According to PBEsol, monoclinic B4 Co3 Mn1 [Pm] has a cell volume per atom of 7.7 Å^3/atom. At the PBEsol level, the (001) surface of Pt2Pd3 [Immm] (13.9 Å film) shows a surface energy γ of 2.13 J m-2. At the r2SCAN level, the (110) surface of B2 WMo [Pm-3m] (17.8 Å film) shows a calculated bandgap energy of 0.00 eV. At the PBEsol level, Si$_\text{i}^{×}$ in monoclinic Ge2 N4 Si1 [P2$_1$/m] (28-atom cell) shows a largest host-atom relaxation distance of 0.511 Å. According to SevenNet-0 (machine-learned potential), a (100) slab of orthorhombic La1 Sn2 [Cmmm] (6.8 Å film) has a surface energy γ of 0.67 J m-2. According to PBE, rutile NiF$_2$ [P4$_2$/mnm] (under -0.8% of biaxial strain in the (001) plane) has a maximum local spin moment of 1.645 μB. When unstrained NiF2 (tetragonal, P42/mnm) is measured, the ordered moment is 2 μB (for Ni, 23 K). At the PBE level, monoclinic Mg1 Pb1 Se3 Sn3 Te2 [Cm] (remark: doubtful: the cell and its end members may not have kept one structure) shows a mixing energy relative to MgPb$_4$Se$_3$Te$_2$ and MgSn$_4$Se$_3$Te$_2$ in the Cm structure of -1.670 meV/atom. At the LDA level, rhombohedral S2 Ta1 [R-3m] (remark: doubtful: it includes the strain energy of another functional's geometry) shows a formation enthalpy of -1.20 eV atom⁻¹. Measurements on S2 Ta1 (phase not stated) find a formation enthalpy of -84.6 kcal/mol (298 K). According to vdW-DF-C09, a (001) film of MgHg2 (about 14 Å thick (on the ordered crystal's own axes), with Ag for the outermost Hg) has an E$_{vac}$ − E$_F$ of 3.91 eV. According to rev-vdW-DF2, a sheet of orthorhombic B1 N1 [Fmm2] (5 layers) has a calculated bandgap energy of 4.28 eV. When B1 N1 (hexagonal, P63/mmc) is measured, the band gap is 5.9 eV (monolayer, 298 K, approximate value). At the LDA level, a (110) slab of tetragonal C2 Ti1 V1 [P4/mmm] (12.6 Å film) shows an E$_{vac}$ − E$_F$ of 4.30 eV. According to r2SCAN, Ni$_\text{Au}$ in cubic Au1 Li3 [Fm-3m] (1 in 8) (remark: doubtful: it includes the strain energy of another functional's geometry) has a ΔE$_{sub}$ of 2.25 eV. According to r2SCAN, a (100) slab of orthorhombic Al1 Ga4 Sb5 [Imm2] (6.6 Å film) has an electron affinity (EA) of 4.61 eV. According to PBEsol+D3, α-Na$_2$CO$_3$ has a cell volume per atom of 11.9 Å^3/atom. Measurements on Na2CO3 (C2/m) find a volume of 11.52 Å³/atom (diffraction). At the PBE level, Mo$_\text{W}^{×}$ in hexagonal Mo1 N2 W1 [P6$_3$/mmc] (32-atom cell) shows an average outward displacement of the defect's nearest neighbors of 0.007 Å and a largest host-atom relaxation distance of 0.010 Å. According to r²SCAN+D3(BJ), Au$_\text{i}^{×}$ in gamma-brass Au$_5$Cd$_8$ (26-atom cell, Cd-rich) (remark: doubtful) has a ΔE$_f$ of 0.55 eV. According to GFN1-xTB (tight binding), hexagonal C1 Si1 [P6$_3$/mmc] has a density of states N(E) averaged over approximately E$_F$ ± 0.4 eV of 0.000 states/eV per atom. According to optB86b-vdW, monoclinic Pt1 S4 Sn1 [P2/m] has a calculated lowest direct band-gap energy E$_{dir}$ of 1.053 eV. According to revPBE+D3(BJ), Si2GeN4 [P21/m] has a calculated lowest direct band-gap energy E$_{dir}$ of 3.877 eV. According to r²SCAN+D3(BJ), a sheet of rhombohedral Cr1 Si1 Te3 [R-3] (2 layers) has an ionization energy of 5.21 eV. At the HSE06 level, valentinite (Sb$_2$O$_3$) shows a calculated lowest direct band-gap energy E$_{dir}$ of 2.934 eV. Experiment gives Sb2O3 (Pccn) an optical gap of 3.32 eV (taking the transition as direct, at an unstated temperature, by diffuse reflectance, on a powder). According to PBEsol, a neutral In vacancy (site 2 of 2) in In2Ga3AlSb6 [P3m1] (36-atom cell, from the pure elements) (remark: doubtful: it includes the strain energy of another functional's geometry) has a ΔE$_f$ of 1.04 eV. According to PBE+D3(BJ), the (0001) surface of trigonal Te [P3121] (17.9 Å film) (remark: doubtful) has a surface energy γ of 0.53 J m-2. According to LDA, a (100) slab of orthorhombic Hf1 O4 W1 [Pmn2$_1$] (7.6 Å film) has an E$_{vac}$ − E$_F$ of 3.03 eV.